{"compound": "Li₃Al₂(PO₄)₃", "space_group": "C2", "method": "DFT-HSE06", "calculated band gap [eV]": 6.69}
{"compound": "WO2(TeO3)", "space_group": "C2", "method": "DFT-HSE06", "calculated band gap [eV]": 4.36}
{"compound": "CsCl-type lithium auride", "space_group": "Pm-3m", "method": "DFT-PBE", "calculated band gap [eV]": 0.00}
{"compound": "Y₂ScH₃Te₃", "space_group": "P6₃/mmc", "method": "GW (G0W0@r²SCAN)", "calculated band gap [eV]": 2.29}
{"compound": "Ga₄SeS₃", "space_group": "P3m1", "method": "DFT-HSE06", "calculated band gap [eV]": 2.21}
{"compound": "nepheline (NaAlSiO₄)", "space_group": "P6₃", "method": "DD-r²SCANH", "calculated band gap [eV]": 8.91}
{"compound": "KAl(SO4)2", "space_group": "P-3", "method": "GW (G0W0@r²SCAN)", "calculated band gap [eV]": 9.92}
{"compound": "niobium trisulfide-I", "space_group": "P-1", "method": "HSEsol", "calculated band gap [eV]": 1.10, "observed": "band gap = 1.0 eV (photoconduction edge)"}